Simulation summary

When yttrium lead tantalum oxide (YPb2TaO6) in Pmm2, No. 25 is calculated with MACE-MPA-0 (machine-learned potential) (remark: without LO-TO splitting), the highest phonon wavenumber at q = 0 (without LO–TO splitting) is 770 1/cm.

When scandium aluminum gallium oxide (ScAl2GaO6) in R3, No. 146 (sheared by +3.38% between the [1-100] and [0001] axes) is calculated with GGA-PBEsol, the E(ε) − E(0) is 3.266 meV per atom and the shear stress is 3.197 GPa.

When strontium indium vanadium oxide (Sr2InVO6) in Fm-3m, No. 225 (sheared by +1.5% between the [110] and [001] axes) is calculated with r²SCAN, the ⟨d_NN⟩ is 2.080 angstrom, the distance from vanadium to the closest atom in its first coordination shell is 1.870 angstrom and the distance from V to its farthest first-shell neighbor is 1.870 angstrom.

When strontium lead titanium oxide (SrPbTi2O6) in Pmm2, No. 25 is calculated with GGA-PBE (remark: doubtful), the direction-averaged hole mass m_h (harmonic mean) is 1.458 m_0.

When Sn in Fmmm, No. 69 is calculated with LDA (remark: doubtful: it includes the strain energy of another functional's geometry), the relative energy vs. the Pm-3m polymorph is 13.42 meV per atom.

When marcasite-type RuSb2 in Pnnm (-2% biaxial strain in the (001) plane) is calculated with GGA-PBEsol, the lowest zone-center optical phonon frequency (negative if imaginary) is 88.98 1/cm.

When wurtzite ZnTe in P63mc, No. 186 is calculated with PBEsol+D3, the average volume per atom is 28.1 Å³/atom. As measured, it has a volume of 27.59 Å³/atom (diffraction).

When 2H-WSe2 in P63/mmc is calculated with GGA-PBE, the calculated minimum vertical band gap is 1.524 eV. In the lab, it shows a smallest direct gap of 1.69 eV (as the energy of the A exciton, extrapolated to 0 K, by reflectance contrast spectroscopy, on a flake 20 nm thick).

When tungsten cobalt palladium silicide (W8CoPdSi2) in P422, No. 89 is calculated with SevenNet-0 (machine-learned potential), the average volume per atom is 14.9 Å³/atom.

We ran BLYP on C54 TiSi2 in Fddd (+2% biaxial strain in the (001) plane) and found that its DOS near E_F (about ±0.2 eV) is 0.377 states/eV per atom, its E(ε) − E(0) is 8.574 meV per atom and its mean biaxial stress (tension positive) is 4.211 GPa.

We ran PET-OMAD-S (machine-learned potential) on silver copper gallium selenide (AgCuGa2Se4) in I-4, No. 82 (P = 6 GPa) and found that its average volume per atom is 21.1 Å³/atom.

When cobalt nickel carbide (Co3NiC2) in Pm, No. 6 ((001)-plane biaxial strain: +2.4%) is calculated with GGA-PBEsol (remark: doubtful), the E(ε) − E(0) is 10.05 meV per atom.

When iron thallium telluride (Fe3TlTe3) in P63/m, No. 176 is calculated with GGA-PBE, the lattice parameter along the a axis is 9.464 angstrom, the lattice constant c is 4.249 angstrom, the crystal density is 7.606 g/cm3 and the ⟨d_NN⟩ is 2.713 angstrom. When it is measured, a = 9.35, c = 4.223 Å (diffraction).

We ran GGA-PBEsol on magnesium zinc oxide (MgZnO2) in Cm, No. 8 (P = 6 GPa) and found that its average volume per atom is 11.4 Å³/atom.

When tantalum niobium bismuth oxide (TaNb2BiO10) in Amm2, No. 38 is calculated with r²SCAN, the crystal density is 4.954 g/cm3, the ⟨d_NN⟩ is 1.887 angstrom, the lattice parameter along the a axis is 7.183 angstrom, the unit-cell parameter b is 7.177 angstrom, the lattice constant c is 9.567 angstrom and the avg. NN distance at the Bi site (5 neighbors) is 2.032 angstrom.

We ran GGA-PBE on zinc iron selenide (ZnFeSe2) in P-4m2, No. 115 (fixed MnFeSe2 cell) and found that its total magnetic moment per atom is 0.69 μ_B/atom.